Q: What does DFT-PBE give for orthorhombic HfCrNbN3 in Imm2 (at 16 GPa)?
A: The calculated bandgap is 0.00 eV.

Q: What does DFT (LDA) give for 24R-SiC?
A: The calculated bandgap is 1.68 eV.
When it is measured, the band gap is 2.73 eV (24R, 8 K, exciton energy gap).

Q: What does DFT-PBE give for trigonal InAlN2 in P3m1?
A: The calculated bandgap is 0.88 eV.
In experiments on Al0.5In0.5N (alloy, wurtzite, P63mc), the optical gap is 2.56 eV (film, sputtered on sapphire, degenerate n-type 10^20-10^21 cm-3, Burstein-Moss shifted).

Task: estimate the DFT (LDA) result for HfZrTiTe6 in P3m1 (+1.5% biaxial strain in the (0001) plane).
Answer: calculated bandgap 0.00 eV

Q: What does GFN1-xTB (tight binding) give for Ge3Si in P-3m1 (+2% biaxial strain in the (11-20) plane, other dimensions held)?
A: The calculated bandgap is 0.00 eV.

Q: What does DFT-HSE06 give for a sheet of Mo2SeTe3 (+1% uniaxial strain along a shortest lattice vector)?
A: The calculated bandgap is 1.61 eV.

Task: estimate the HSE06@PBE result for monoclinic Cs2PdI2F4 in C2/m (+2.4% biaxial strain in the (010) plane, other dimensions held).
Answer: calculated bandgap 1.53 eV

Q: What does PBE0 give for tetragonal Rb2CsScF6 in I4/m?
A: The calculated bandgap is 8.80 eV.

Q: What does DFT-PBEsol give for monoclinic ScVMo2 in P2/m (+3% biaxial strain in the (010) plane, other dimensions held)?
A: The calculated bandgap is 0.00 eV.

Q: What does MS2 give for tetragonal CuSn2ZnO4 in P4mm (at 0.5 GPa)?
A: The calculated bandgap is 0.00 eV.

Q: What does WC give for SnSi3 in Pmma?
A: The calculated bandgap is 0.00 eV.

Task: estimate the HSEsol result for rhombohedral RhCo3Si4 in R3 (+2.4% biaxial strain in the (0001) plane).
Answer: calculated bandgap 0.00 eV

Task: estimate the DFT (LDA) result for orthorhombic InVO4 in Cmmm.
Answer: calculated bandgap 0.50 eV

Task: estimate the GW (G0W0@PBE) result for InAlP2 in P-4m2.
Answer: calculated bandgap 2.27 eV
Measurements on Al0.5In0.5P (alloy, F-43m) find a smallest direct gap of 2.69 eV (film, 5 K).

Task: estimate the DFT-HSE06 result for HgTe in F-43m.
Answer: calculated bandgap 0.00 eV
As measured, HgTe (F-43m) has a band gap of 0 eV (a semimetal, at an unstated temperature).

Q: What does DFT-PBE give for a sheet of WSeTe?
A: The calculated bandgap is 1.12 eV.